Computed values

OFR2 run on NiSn₄ in #125 finished: DOS within ~0.4 eV of EF = 0.441 states/eV per atom
GGA-PBEsol run on Y₃Cu₈Ga in #8, Ta(Y) center (next to 12 Cu, 1 Ga and 3 Y), sublattice concentration 1/9 finished: DOS within ~0.4 eV of EF = 0.578 states/eV per atom
mBEEF run on SrCa₅Mg₄ in #123, Hf(Ca) center (site 2 of 3), sublattice concentration 1/20 finished: DOS within ~0.4 eV of EF = 0.852 states/eV per atom
HSE run on TaMo₂N₃ in #162 finished: DOS within ~0.4 eV of EF = 0.356 states/eV per atom
LDA run on tetragonal Fe2B in I4/mcm finished: DOS within ~0.4 eV of EF = 0.926 states/eV per atom, spin polarization near EF = -3.61 %, largest single-site spin moment (m_max) = 1.636 μB; vs observed: ordered moment 1.9 μB (tetragonal CuAl2-type, for Fe)
r²SCAN+SOC run on SrCa₇ in #225, Ba(Sr) center, sublattice concentration 1/4 finished: DOS within ~0.4 eV of EF = 1.123 states/eV per atom
r²SCAN run on TiW₂Al₅ in #123, neutral Al(Ti) center, 32-site supercell finished: DOS within ~0.4 eV of EF = 0.520 states/eV per atom
HISS run on Ba₂Au₄Ga₃Sn in #115, neutral V(Au) center (site 3 of 3), 30-site supercell finished: DOS within ~0.4 eV of EF = 0.412 states/eV per atom
HSE run on VGa₃ in #139, Al(Ga) center (site 2 of 2), sublattice concentration 1/27 finished: DOS within ~0.4 eV of EF = 0.151 states/eV per atom
optB88-vdW run on Mg₂TiSn in #123, neutral Nᵢ center, 32-site supercell finished: DOS within ~0.4 eV of EF = 0.722 states/eV per atom
HSE run on Ti₂Sn in #139, neutral Oᵢ center, 27-site supercell finished: DOS within ~0.4 eV of EF = 0.616 states/eV per atom
HISS run on Mg5Rh6Sn in Cmmm finished: DOS within ~0.4 eV of EF = 0.297 states/eV per atom